Computed values

[DFT-r2SCAN] tetragonal Cs5HF4 (space group I4/m), neutral vacancy on the cesium sublattice (next to 4 F and 2 H), 30-atom cell, from the pure elements: defect formation energy = 3.3 eV
[DFT-r2SCAN] orthorhombic BaSe3(001) surface (space group Cmcm), 8.8 Å film: electron affinity = 3.6 eV
[MACE-MPA-0 (machine-learned potential)] orthorhombic CuBiO3 (space group Pnma): shear modulus (Hill average) = 37.99 GPa, Young's modulus (Hill average) = 97.67 GPa, Poisson's ratio (Hill average) = 0.285, longitudinal speed of sound in a polycrystal = 3.950 km/s, transverse speed of sound in a polycrystal = 2.165 km/s, elastic Debye temperature = 304.6 K
[vdW-DF2] hexagonal Ti2ZnAl3 (space group P6_3/mmc), neutral zinc on the titanium site, 36-atom cell: density of states within about 0.4 eV of the Fermi level = 0.640 states/eV per atom
[HISS] hexagonal SrAgBi(11-20) surface (space group P6_3mc), 9.8 Å film (remark: doubtful: it includes the strain energy of another functional's geometry): surface energy = 0.6 J/m2
[DFT-PBEsol] monoclinic Cu2NiSnO4 (space group P2/m), zinc replacing copper (site 1 of 2), 1 in 8 (remark: doubtful: the moment doesn't fit the electron count, so bands are partly filled on this k-mesh): calculated gap between filled and empty levels = 0.000 eV
[HSE03] tetragonal MgMo4Ir5(110) surface (space group P4/mmm), 7.8 Å film (remark: doubtful): density of states within about 0.2 eV of the Fermi level = 0.717 states/eV per atom
[SevenNet-0 (machine-learned potential)] HfZrTaS6 (space group P312), neutral S vacancy, 27-atom cell, from the pure elements (remark: doubtful: it includes the strain energy of another functional's geometry): defect formation energy = 2.5 eV
[rMS-RPBEl] hexagonal Mg15Mn (space group P-6m2), neutral vacancy on the magnesium sublattice (site 2 of 5), 48-atom cell: density of states within about 0.4 eV of the Fermi level = 0.404 states/eV per atom, spin polarisation near the Fermi level = -16.87 %, net spin moment of the cell = 12.08 μB, largest spin moment on one atom = 4.012 μB
[DFT-r2SCAN] Ti2Si2MoC5 (space group R3m), neutral C vacancy (next to 1 Mo and 3 Si), 40-atom cell, from the pure elements: defect formation energy = 1.5 eV
[DFT-PBEsol] hexagonal Cr2N: energy of formation = -0.5 eV/atom; vs measured: formation enthalpy -131.8 kJ/mol (298.15 K)
[LAK] monoclinic Ba3Sr3BiSb2Cl3 (space group Cm) (remark: doubtful: it includes the strain energy of another functional's geometry): energy of mixing from BaSrSbCl and BaSrBiCl in the R3m structure = -0.040 meV/atom
[DFT-HSE06] tetragonal YZnIn6 (space group P4/mmm), lead replacing indium (site 1 of 2), 1 in 24 (remark: doubtful: it includes the strain energy of another functional's geometry): substitution energy = 0.1 eV
[DFT (LDA)] monoclinic In5Ga2P4As3 (space group Cm), neutral vacancy on the arsenic sublattice (site 3 of 3), 42-atom cell (remark: doubtful: the moment doesn't fit the electron count, so bands are partly filled on this k-mesh): net spin moment of the cell = 0.552 μB, largest spin moment on one atom = 0.111 μB
[B3PW91] zinc-blende GaSb (space group F-43m): calculated widest gap near the Fermi level = 0.966 eV, calculated gap between filled and empty levels = 0.966 eV; vs measured: band gap 0.81 eV (zincblende, 4 K)
[DFT-HSE06] EuIn4, (110) thin film, about 9 Å thick, with Tl for the outermost In: density of states within about 0.2 eV of the Fermi level = 0.300 states/eV per atom, largest spin moment on one atom = 7.015 μB